Calculated properties

According to DFT (PBE), Sn2PbSeTe2 in P3m1 (remark: without LO-TO splitting) has a maximum zone-center phonon frequency (no LO-TO splitting) of 139 cm-1.
According to DFT (PBE), AgCo2 in P-3m1 (on the lattice of RhCo2) (remark: without LO-TO splitting) has a maximum zone-center phonon frequency (no LO-TO splitting) of 324 cm-1.
According to SevenNet-0 (machine-learned potential), LiAgCuTe$_{2}$ in C2/m (remark: doubtful: it relaxed to a cell whose proportions differ from the given one's by over 8%; without LO-TO splitting) has a maximum zone-center phonon frequency (no LO-TO splitting) of 386 cm-1.
According to DFT (PBEsol), wurtzite CdS in P63mc (+4.5% shear strain between [0001] and [1-100]) (remark: without LO-TO splitting) has a maximum zone-center phonon frequency (no LO-TO splitting) of 295 cm-1. In the lab, CdS (F-43m) shows a highest zone-centre phonon of 246 cm⁻¹ (film, 4.1 nm, 100 K, in situ resonant Raman).